DFT results

Within DFT-r2SCAN, FePt<sub>2</sub>Hg (P4/mmm) (on the lattice of FePt2Zn) is found to have a density of states within about 0.2 eV of the Fermi level of 0.525 states/eV per atom, a mean Fermi velocity of 5.223 10⁵ m/s, a spin polarisation near the Fermi level of -63.01 % and a largest spin moment on one atom of 3.260 μB. LaCuAlSi2 (I4mm) (on the lattice of LaPtAlSi2) was studied in DFT-HSE06, where its density of states within about 0.2 eV of the Fermi level equals 0.211 states/eV per atom. Pb<sub>2</sub>ZnS<sub>3</sub> (Immm) was studied in rVV10+SOC (remark: doubtful: the gap is so narrow that the bands may be crossed or inverted), where its computed smallest direct gap equals 0.813 eV. HfRuI<sub>6</sub> (P-31m) was studied in DFT (LDA), where its mean electron effective mass equals 1.17 electron masses. Within DFT-r2SCAN, ScGaO<sub>3</sub> (R-3) is found to have a lowest optical phonon at the zone centre (negative if imaginary) of 173.8 cm⁻¹, a mean lattice thermal conductivity at 300 K of 10.78 W/(m K), a lattice thermal conductivity across the c axis at 300 K of 10.76 W/(m K), a lattice thermal conductivity along the c axis at 300 K of 10.81 W/(m K) and a mean lattice thermal conductivity at 300 K with a single isotope of each element of 10.81 W/(m K). Within r2SCAN+D3(BJ), bismuth sulfobromide (P2<sub>1</sub>/m) is found to have a volume of 31.1 Å³ per atom. As measured, BiSBr (Pnma) has a volume of 26.00 Å³/atom (diffraction). Cs3KRb2Au3Br3 (Cm, monoclinic) (using the Cs3KRb2Au3Cl3 cell parameters) was studied in DFT-r2SCAN, where its lowest optical phonon at the zone centre (negative if imaginary) equals 27.90 cm⁻¹, its mean electronic relative permittivity equals 3.157 and its long-wavelength refractive index (mean over directions) equals 1.777. Pb3CdSe3Te (R3m) was studied in DFT (LDA), where its computed band gap equals 0.49 eV. Bi<sub>2</sub>O<sub>2</sub>ClBr (P4mm) was studied in DFT-HSE06 (remark: doubtful: it relaxed to a cell whose proportions differ from the given one's by over 8%), where its volume equals 21.3 Å³ per atom. Within RPA@PBEsol, Pt2Si (Fm-3m) (remark: doubtful: it includes the strain energy of another functional's geometry) is found to have a formation energy of -0.65 eV per atom. As measured, Pt2Si (I4/mmm) has a formation enthalpy of -213 kJ/mol (298 K). Within DFT-r2SCAN, Cs2CuAuBr6 (I4/mmm) (on the lattice of Cs2CuAuI6) is found to have a computed smallest direct gap of 0.933 eV. Within DFT-r2SCAN, Hf2RuTiO8 (Cmmm) is found to have a largest spin moment on one atom of 1.538 μB. Within DFT-r2SCAN, La2Cu3Ge (Pmm2) is found to have a resistivity at 300 K of 53.2 μΩ cm. TlAlPAs (Cc) was studied in MACE-MPA-0 (machine-learned potential), where its formation energy equals -0.19 eV per atom. Within PBEsol on HSE06 bands+SOC, Sc<sub>2</sub>InN<sub>3</sub> (P-3m1) is found to have an electron mobility at 300 K (mean over directions) of 202.1 cm²/(V s), an electron mobility at 300 K (in the basal plane) of 213.2 cm²/(V s), an electron mobility at 300 K (along c) of 180.0 cm²/(V s), an electron mobility at 300 K (in the strained plane, on average) of 213.2 cm²/(V s), an electron mobility at 300 K (normal to the strained plane) of 180.0 cm²/(V s) and a hole mobility at 300 K (mean over directions) of 220.5 cm²/(V s). B<sub>3</sub>P<sub>2</sub>Sb (P3m1) was studied in PBE0, where its computed smallest direct gap equals 3.047 eV. Within optB86b-vdW, Zr3Ru (Immm) is found to have a volume of 19.7 Å³ per atom. TaCu (Cmmm) (on the lattice of TaAl) was studied in DFT (LDA), where its density of states within about 0.2 eV of the Fermi level equals 0.870 states/eV per atom and its mean Fermi velocity equals 5.212 10⁵ m/s. Within BEEF-vdW, Ba<sub>2</sub>GeS<sub>2</sub>Se<sub>2</sub> (P2<sub>1</sub>/m) is found to have a mean electron effective mass of 0.49 electron masses. Within DFT-PBEsol, K<sub>2</sub>BaTa<sub>2</sub>O<sub>7</sub> (I4/mmm) (at 16 GPa) is found to have a lowest optical phonon at the zone centre (negative if imaginary) of 73.34 cm⁻¹. beta-lutetium pyrosilicate (at 12 GPa) was studied in DFT-PBEsol, where its static dielectric constant equals 9.2. Ti5Ni3 (P4/mmm) was studied in DFT-PBEsol, where its formation energy equals -0.32 eV per atom. Pb<sub>2</sub>CdI<sub>6</sub> (P-31m) was studied in DFT (LDA), where its computed smallest direct gap equals 2.384 eV. Pb<sub>2</sub>SnSTe<sub>2</sub> (P-3m1) was studied in DFT-PBEsol, where its volume equals 29.9 Å³ per atom. Sr<sub>2</sub>KTl<sub>3</sub>O<sub>4</sub> (Cm) was studied in rVV10, where its formation energy equals -1.75 eV per atom. Within DFT-r2SCAN, TiSi<sub>2</sub>C<sub>3</sub> (P3m1) (-1% uniaxial strain along [0001]) is found to have a mean transverse strain of 0.174 %. Within DFT-PBEsol, RbNaMg<sub>2</sub>As<sub>2</sub> (P4mm) is found to have an elastic constant C13 of 14.42 GPa, an elastic constant C33 of 22.67 GPa, an elastic constant C44 of 9.41 GPa, a Poisson's ratio (Hill average) of 0.242, a longitudinal speed of sound in a polycrystal of 3.632 km/s and a transverse speed of sound in a polycrystal of 2.119 km/s. Within DFT (LDA), Ti<sub>6</sub>Nb<sub>3</sub>Ni<sub>2</sub>Pd (Cmmm) is found to have a density of states within about 0.4 eV of the Fermi level of 1.116 states/eV per atom. Pb<sub>2</sub>HfTiO<sub>6</sub> (Imm2) (at 12 GPa) was studied in DFT-PBEsol, where its lattice constant a equals 5.260 Å, its lattice constant b equals 5.213 Å, its lattice constant c equals 9.371 Å, its density equals 9.522 g/cm³, its mean distance to the nearest neighbour equals 2.009 Å and its shortest distance from O to its first shell of neighbours equals 1.837 Å. CaRuPb<sub>2</sub>O<sub>6</sub> (R-3) was studied in DFT-r2SCAN, where its lattice constant a equals 5.935 Å, its lattice constant c equals 13.55 Å, its density equals 7.854 g/cm³ and its mean distance to the nearest neighbour equals 2.075 Å. Within PBE0-1/3, KSrP (R-3m) is found to have a computed band gap of 2.24 eV. Sn<sub>2</sub>PtSSe<sub>5</sub> (P3m1) (at 4 GPa) was studied in r2SCAN+rVV10, where its lattice constant a equals 3.725 Å, its lattice constant c equals 16.39 Å, its density equals 7.249 g/cm³, its mean distance to the nearest neighbour equals 2.600 Å, its shortest distance from Pt to its first shell of neighbours equals 2.434 Å and its longest distance from Pt to its first shell of neighbours equals 2.491 Å.